DFT (r2SCAN) predicts that Sn_Ta (3-fold site) in trigonal Ta4Ba5O15 (P-3m1, no. 164) (site fraction 1/4) has a lattice constant a of 5.790 Å, a lattice constant c of 11.99 Å, a mean distance from the doped site to its 3 nearest neighbours of 2.001 Å and a change in volume per atom of 0.831 %. DFT (r2SCAN) predicts that S_As (next to 4 Ga) in trigonal Al3Ga5N6As2 (P3m1, no. 156) (site fraction 1/6) has a lattice constant a of 3.268 Å, a lattice constant c of 22.88 Å, a mean distance from the doped site to its 4 nearest neighbours of 2.475 Å and a change in volume per atom of -1.796 %. r2SCAN+D3(BJ) predicts that orthorhombic W3TaSe8 (Pmm2, no. 25) has a lattice constant a of 3.339 Å, a lattice constant b of 12.96 Å, a lattice constant c of 5.786 Å, a density of 9.048 g/cm³, a mean distance to the nearest neighbour of 2.539 Å and a mean distance from W to its 6 nearest neighbours of 2.538 Å. HSE06+D3 predicts that LiH3O2 (C2/m) has a lattice constant a of 7.269 Å, a lattice constant b of 8.193 Å, a lattice constant c of 3.114 Å, a density of 1.597 g/cm³, a mean distance to the nearest neighbour of 1.147 Å and a β of the conventional cell of 109.8 °. In experiments on it, a = 7.37, b = 8.26, c = 3.19 Å (diffraction, on the paper's own axes) and the density is 1.51 g/cm³ (293 K). DFT (r2SCAN) gives Mg3Cd2ZnTe6 (P-4m2) a lattice constant a of 4.563 Å and a lattice constant c of 19.25 Å. DFT (r2SCAN) gives Li_Zn in tetragonal Zn2Ag2Ba (I4/mmm, no. 139) (site fraction 1/10) a lattice constant a of 4.808 Å, a lattice constant c of 10.13 Å, a mean distance from the doped site to its 5 nearest neighbours of 2.855 Å and a change in volume per atom of 1.221 %. DFT (r2SCAN) gives La substituting for Ca in BaCaMg (C2/m) (1 in 12) a lattice constant a of 12.23 Å, a lattice constant b of 7.111 Å, a lattice constant c of 7.458 Å, a mean distance from the doped site to its 12 nearest neighbours of 3.864 Å and a change in volume per atom of -0.323 %. DFT-PBEsol gives Cr substituting for Ru in ThCr2Si2-type BaRu2As2 (I4/mmm) (25% Cr) a lattice constant a of 4.106 Å, a mean distance from the doped site to its 4 nearest neighbours of 2.420 Å and a change in volume per atom of -0.082 %. DFT-PBEsol predicts that Mo_Sc (11-fold site) in monoclinic Sc4TeSe (P21/m, no. 11) (site fraction 1/16) has a lattice constant a of 6.091 Å, a lattice constant b of 5.698 Å, a lattice constant c of 7.538 Å, a mean distance from the doped site to its 11 nearest neighbours of 2.968 Å and a change in volume per atom of -2.257 %. r2SCAN+rVV10 predicts that Fe_Pt (site 5 of 5) in triclinic Pt5Se9Te (P1, no. 1) (site fraction 1/10) has a lattice constant a of 3.749 Å, a lattice constant b of 6.408 Å, a lattice constant c of 13.99 Å, a mean distance from the doped site to its 6 nearest neighbours of 2.482 Å and a change in volume per atom of -1.404 %. DFT (r2SCAN) predicts that monoclinic Cu5Pd6V (C2/m, no. 12) has a lattice constant a of 3.942 Å, a lattice constant b of 11.82 Å and a lattice constant c of 6.875 Å. DFT-PBEsol predicts that triclinic Pd4MgAs2 (P1, no. 1) has a lattice constant a of 5.281 Å, a lattice constant b of 6.967 Å and a lattice constant c of 7.167 Å. DFT (r2SCAN) gives cubic Co4TaZr (F-43m, no. 216) a lattice constant a of 6.845 Å. DFT (r2SCAN) gives monoclinic Ta2Ti3C4 (C2/m, no. 12) a lattice constant a of 10.20 Å, a lattice constant b of 3.108 Å, a lattice constant c of 7.526 Å, a density of 8.836 g/cm³, a mean distance to the nearest neighbour of 2.116 Å and a β of the conventional cell of 119.4 °. DFT (r2SCAN) gives Mn_Cd (site 1 of 2) in orthorhombic Cd3MgTe4 (Pmm2, no. 25) (site fraction 1/12) a lattice constant a of 4.614 Å, a lattice constant b of 9.222 Å, a lattice constant c of 6.513 Å, a mean distance from the doped site to its 4 nearest neighbours of 2.747 Å and a change in volume per atom of -0.642 %. DFT (r2SCAN) predicts that Hf substituting for Ta (15-fold site) in Ta3AlC (Cmcm) (8.33% Hf) has a lattice constant a of 3.195 Å, a lattice constant b of 11.00 Å, a lattice constant c of 8.510 Å, a mean distance from the doped site to its 2 nearest neighbours of 2.243 Å and a change in volume per atom of 1.098 %. DFT (r2SCAN) predicts that Si substituting for Ga (site 7 of 7) in Ga7P3As3Sb (Imm2) (1 in 14) has a lattice constant a of 4.022 Å, a lattice constant b of 3.999 Å, a lattice constant c of 39.02 Å, a mean distance from the doped site to its 4 nearest neighbours of 2.343 Å and a change in volume per atom of -0.068 %. DFT-PBEsol gives tetragonal Zn2AgZr3 (P4/mmm, no. 123) (remark: doubtful: the k-mesh, or the interpolation on it, may be too coarse) a lattice constant a of 3.124 Å and a lattice constant c of 11.24 Å. DFT (r2SCAN) gives S substituting for Te (site 2 of 2) in ScTe (P63/mmc) (6.25% S) a lattice constant a of 4.098 Å, a lattice constant c of 13.75 Å, a mean distance from the doped site to its 6 nearest neighbours of 2.667 Å and a change in volume per atom of -1.638 %. DFT (r2SCAN) predicts that TaCu2 (P6/mmm) has a lattice constant a of 4.238 Å and a lattice constant c of 2.596 Å. DFT (r2SCAN) predicts that Ba2LaRuO6 (P-1) (remark: not the ground state) has a lattice constant a of 6.020 Å, a lattice constant b of 6.025 Å and a lattice constant c of 6.059 Å. DFT (r2SCAN) gives rhombohedral Co2VSi3 (R3m, no. 160) a lattice constant a of 3.743 Å and a lattice constant c of 19.07 Å. DFT (r2SCAN) predicts that Al_In in chalcopyrite silver indium diselenide (I-42d, no. 122) (site fraction 1/8) has a lattice constant a of 6.132 Å, a lattice constant c of 11.75 Å, a mean distance from the doped site to its 4 nearest neighbours of 2.410 Å and a change in volume per atom of -1.650 %. DFT (r2SCAN) gives Zn_Al in trigonal Al3AuCa3Ge2 (P31m, no. 157) (site fraction 1/9) a lattice constant a of 6.976 Å, a lattice constant c of 4.384 Å, a mean distance from the doped site to its 12 nearest neighbours of 3.051 Å and a change in volume per atom of -0.302 %.